Computed values

[PET-OMat-S (machine-learned potential)] MnVP2 (P-3m1): Voigt–Reuss–Hill shear modulus = 92.55 GPa, Young's modulus (Voigt–Reuss–Hill average) = 229.2 GPa, elastic constant C11 = 189.7 GPa, elastic constant C12 = 73.02 GPa, elastic constant C13 = 157.0 GPa, elastic constant C33 = 332.0 GPa
[PBE] alpha-PbCsI3: Voigt–Reuss–Hill shear modulus = 6.58 GPa, Young's modulus (Voigt–Reuss–Hill average) = 17.20 GPa, elastic constant C11 = 35.02 GPa, elastic constant C12 = 4.70 GPa, elastic constant C44 = 3.47 GPa
[PET-OMat-S (machine-learned potential)] Ga2MgNaGe2 (P3m1): Voigt–Reuss–Hill shear modulus = 9.35 GPa, Young's modulus (Voigt–Reuss–Hill average) = 26.25 GPa, elastic constant C11 = 66.15 GPa, elastic constant C12 = 64.08 GPa, elastic constant C13 = 26.39 GPa, elastic constant C33 = 57.26 GPa
[MACE-MPA-0 (machine-learned potential)] Fe3Ni (Pm-3m), on the lattice of Fe3Pt: Voigt–Reuss–Hill shear modulus = 23.87 GPa, Young's modulus (Voigt–Reuss–Hill average) = 66.56 GPa, elastic constant C11 = 109.0 GPa, elastic constant C12 = 102.8 GPa, elastic constant C44 = 65.46 GPa, Hill-averaged Poisson ratio = 0.394
[r2SCAN] SnSi2 (P3m1): Voigt–Reuss–Hill shear modulus = 48.41 GPa, Young's modulus (Voigt–Reuss–Hill average) = 118.6 GPa, elastic constant C11 = 140.6 GPa, elastic constant C12 = 38.72 GPa, elastic constant C13 = 32.73 GPa
[PBEsol] GaIn3Sb4 (P-43m) (remark: doubtful): Voigt–Reuss–Hill shear modulus = 14.68 GPa, Young's modulus (Voigt–Reuss–Hill average) = 39.71 GPa, elastic constant C11 = 60.82 GPa, elastic constant C12 = 36.90 GPa, elastic constant C44 = 16.84 GPa, Hill-averaged Poisson ratio = 0.352
[MACE-MPA-0 (machine-learned potential)] YIn2ScN4 (C2/m): Voigt–Reuss–Hill shear modulus = 76.88 GPa, Young's modulus (Voigt–Reuss–Hill average) = 194.9 GPa, Hill-averaged Poisson ratio = 0.268, longitudinal sound velocity v_l (polycrystalline) = 6.034 km s⁻¹, transverse sound velocity v_t of the polycrystalline aggregate = 3.399 km s⁻¹, Debye temperature derived from elastic moduli = 477.7 K
[PBEsol] In3PBi2 (P3m1): Voigt–Reuss–Hill shear modulus = 15.86 GPa, Young's modulus (Voigt–Reuss–Hill average) = 42.20 GPa, elastic constant C11 = 63.94 GPa, elastic constant C12 = 31.65 GPa, elastic constant C13 = 27.11 GPa, elastic constant C33 = 74.09 GPa
[PBEsol] MgHg2Te3 (P3m1) (remark: doubtful: the k-mesh, or the interpolation on it, may be too coarse): Voigt–Reuss–Hill shear modulus = 11.09 GPa, Young's modulus (Voigt–Reuss–Hill average) = 30.43 GPa, elastic constant C11 = 58.71 GPa, elastic constant C12 = 35.97 GPa, elastic constant C13 = 26.55 GPa, elastic constant C33 = 62.09 GPa
[SevenNet-0 (machine-learned potential)] ZnCdSi2O6 (C2/c): Voigt–Reuss–Hill shear modulus = 39.96 GPa, Young's modulus (Voigt–Reuss–Hill average) = 102.8 GPa, Hill-averaged Poisson ratio = 0.286, longitudinal sound velocity v_l (polycrystalline) = 5.363 km s⁻¹, transverse sound velocity v_t of the polycrystalline aggregate = 2.937 km s⁻¹, Debye temperature derived from elastic moduli = 427.9 K
[MACE-MPA-0 (machine-learned potential)] MoSiC2 (P-4m2): Voigt–Reuss–Hill shear modulus = 68.87 GPa, Young's modulus (Voigt–Reuss–Hill average) = 179.7 GPa, elastic constant C11 = 282.9 GPa, elastic constant C12 = 45.44 GPa, elastic constant C13 = 111.6 GPa, elastic constant C33 = 290.9 GPa
[PBEsol] rock-salt GeSe (Fm-3m): Voigt–Reuss–Hill shear modulus = 50.16 GPa, Young's modulus (Voigt–Reuss–Hill average) = 120.7 GPa, elastic constant C11 = 190.2 GPa, elastic constant C12 = 6.46 GPa, elastic constant C44 = 32.63 GPa, Hill-averaged Poisson ratio = 0.203
[PET-OMat-S (machine-learned potential)] Si5Ge7 (C2): Voigt–Reuss–Hill shear modulus = 47.92 GPa, Young's modulus (Voigt–Reuss–Hill average) = 114.2 GPa, Hill-averaged Poisson ratio = 0.191, Vickers hardness predicted by an empirical model = 7.235 GPa, longitudinal sound velocity v_l (polycrystalline) = 5.309 km s⁻¹, transverse sound velocity v_t of the polycrystalline aggregate = 3.280 km s⁻¹
[LDA] wurtzite ZnTe (P63mc): Voigt–Reuss–Hill shear modulus = 20.98 GPa, Young's modulus (Voigt–Reuss–Hill average) = 55.19 GPa, elastic constant C11 = 80.17 GPa, elastic constant C12 = 39.09 GPa, elastic constant C13 = 28.71 GPa [lab value: ZnTe (F-43m): shear modulus = 23.4 GPa, Young's modulus = 61.3 GPa (bulk sample, nanoindentation)]
[SevenNet-l3i5 (machine-learned potential)] ZnMg5Se6 (R3): Voigt–Reuss–Hill shear modulus = 17.50 GPa, Young's modulus (Voigt–Reuss–Hill average) = 46.62 GPa, elastic constant C11 = 71.35 GPa, elastic constant C12 = 37.13 GPa, elastic constant C13 = 30.88 GPa, elastic constant C33 = 75.22 GPa
[SevenNet-l3i5 (machine-learned potential)] InBPSb (Pmm2) (remark: doubtful: the cell is unstable against strain in DFT): Voigt–Reuss–Hill shear modulus = 28.34 GPa, Young's modulus (Voigt–Reuss–Hill average) = 75.04 GPa, Hill-averaged Poisson ratio = 0.324, longitudinal sound velocity v_l (polycrystalline) = 4.433 km s⁻¹, transverse sound velocity v_t of the polycrystalline aggregate = 2.263 km s⁻¹, Debye temperature derived from elastic moduli = 274.1 K
[MACE-MPA-0 (machine-learned potential)] Ta3NbN4 (P3m1): Voigt–Reuss–Hill shear modulus = 35.90 GPa, Young's modulus (Voigt–Reuss–Hill average) = 102.3 GPa, elastic constant C11 = 264.9 GPa, elastic constant C12 = 194.1 GPa, elastic constant C13 = 211.8 GPa, elastic constant C33 = 283.4 GPa
[SevenNet-0 (machine-learned potential)] Ta5HfC6 (C2/m): Voigt–Reuss–Hill shear modulus = 128.6 GPa, Young's modulus (Voigt–Reuss–Hill average) = 338.5 GPa
[SevenNet-l3i5 (machine-learned potential)] NbInMg4O8 (I-4): Voigt–Reuss–Hill shear modulus = 28.73 GPa, Young's modulus (Voigt–Reuss–Hill average) = 77.07 GPa, elastic constant C11 = 104.1 GPa, elastic constant C12 = 69.56 GPa, elastic constant C13 = 69.60 GPa, elastic constant C33 = 102.7 GPa
[PET-OMAD-S (machine-learned potential)] Li4Cl3Br (Cmmm): Voigt–Reuss–Hill shear modulus = 21.45 GPa, Young's modulus (Voigt–Reuss–Hill average) = 53.13 GPa
[PBEsol] AlSc2YN4 (P2/m): Voigt–Reuss–Hill shear modulus = 137.6 GPa, Young's modulus (Voigt–Reuss–Hill average) = 336.1 GPa, Hill-averaged Poisson ratio = 0.221, longitudinal sound velocity v_l (polycrystalline) = 8.982 km s⁻¹, transverse sound velocity v_t of the polycrystalline aggregate = 5.375 km s⁻¹
[SevenNet-l3i5 (machine-learned potential)] HfNiO3 (R3c): Voigt–Reuss–Hill shear modulus = 71.06 GPa, Young's modulus (Voigt–Reuss–Hill average) = 187.8 GPa, Hill-averaged Poisson ratio = 0.322, longitudinal sound velocity v_l (polycrystalline) = 5.710 km s⁻¹, transverse sound velocity v_t of the polycrystalline aggregate = 2.928 km s⁻¹, Debye temperature derived from elastic moduli = 433.5 K
[PET-OMat-S (machine-learned potential)] Li (Fm-3m): Voigt–Reuss–Hill shear modulus = 6.27 GPa, Young's modulus (Voigt–Reuss–Hill average) = 16.55 GPa, elastic constant C11 = 18.46 GPa, elastic constant C12 = 13.77 GPa, elastic constant C44 = 11.81 GPa, Hill-averaged Poisson ratio = 0.320 [lab value: Li (Im-3m): shear modulus = 4.22 GPa; Li (bcc, Im-3m): Young's modulus = 11.7 GPa, Poisson's ratio = 0.362 (298 K, annealed)]
[PBE+D3(BJ)] AlInPSb (P3m1), on the lattice of InAlAsSb: Voigt–Reuss–Hill shear modulus = 28.37 GPa, Young's modulus (Voigt–Reuss–Hill average) = 70.21 GPa, elastic constant C11 = 85.78 GPa, elastic constant C12 = 28.25 GPa, elastic constant C13 = 17.37 GPa, elastic constant C33 = 103.6 GPa